Calculated properties

Formula, Space group, Functional, Remark, Formation energy from the elements [eV atom⁻¹], measured
HfZr2TiS8, Pmm2, DFT-PBEsol, -, -1.23, -
ScSbO3, R3m, DFT-PBEsol, -, -2.44, -
In3GaSe2S2, R3m, MACE-MPA-0+D3(BJ) (machine-learned potential), -, -0.55, -
ordered Cd0.25Zn0.75S0.25Te0.75, Pmm2, PET-MAD-S 1.6 (machine-learned potential), -, -0.64, -
V3PtZn8, P4/mmm, MACE-MPA-0 (machine-learned potential), not the ground state, -0.09, -
KMgYH6, P3m1, DFT-PBEsol, -, -0.31, -
ordered Mg0.5Zn0.5O, C2/m, SevenNet-l3i5 (machine-learned potential), -, -2.02, -
In2O3, R3m, DFT-PBE, -, -1.47, "In2O3 (Ia-3): formation enthalpy -925.8 kJ/mol (298 K, Kubaschewski thermochemical tables)"
CsSrF3, R-3c, PET-MAD-S 1.6 (machine-learned potential), -, -3.71, -
ordered Ba0.5Sr0.5RuO3, Imm2, PW91, doubtful: it includes the strain energy of another functional's geometry, -1.79, -
Cs4CuCrF8, I4/mcm, PBE+U, -, -2.74, -
TiHfCN, R3m, rev-vdW-DF2, doubtful: it includes the strain energy of another functional's geometry, -1.54, -
Ge2Sb2S5, Cm, DFT (r2SCAN), -, -0.20, -
ordered In0.5Al0.5N, P3m1, SevenNet-0 (machine-learned potential), -, -0.58, -
SnGeGaSb3S8, Pm, PBE+D3(BJ), -, -0.27, -
antifluorite Mg2Ge, -, revPBE+D3(BJ), -, -0.28, formation enthalpy -27.53 kcal/mol (298 K)
ordered GeSe0.8Te0.2, C2/m, DFT (LDA), -, -0.24, -
Fe2Co5Pd3, P3m1, DFT-PBEsol, -, 0.12, -
ordered CoGe0.5Si0.5, P21, BLYP, doubtful: it includes the strain energy of another functional's geometry, -0.06, -
chalcopyrite-type ZnSnSb2, -, revPBE+D3, doubtful: it includes the strain energy of another functional's geometry, 0.01, -
Ba2LiScO4, P4/mmm, SevenNet-0 (machine-learned potential), -, -2.70, -
ordered Ta0.75Nb0.25P, Pmm2, PET-OMat-S (machine-learned potential), -, -0.94, -
Nb3SnS8, R3m, PBE+D3(BJ), -, -0.86, -
Mg4S2SeTe, P3m1, PET-OMat-S (machine-learned potential), -, -1.21, -